Simulation summary

| Formula | Space group | System | Theory | Result | lab value |
|---|---|---|---|---|---|
| Ni2GeO4 | Fd-3m | Li substituting for Ni, 1 in 8 | DD-RSH-CAM | calculated maximum gap around the Fermi energy 3.419 eV; calculated E_LUMO − E_HOMO 0.000 eV; total magnetic moment per cell 13 Bohr magnetons; maximum spin magnetic moment on a single atom 1.830 Bohr magnetons | - |
| MgZn₃O₄ | I4/mmm | neutral Mg-site vacancy, supercell of 40 atoms | r2SCAN | calculated maximum gap around the Fermi energy 2.183 eV; calculated E_LUMO − E_HOMO 0.000 eV | MgZn3O4 (alloy, P63mc): band gap = 3.83 eV (film, optical absorption) |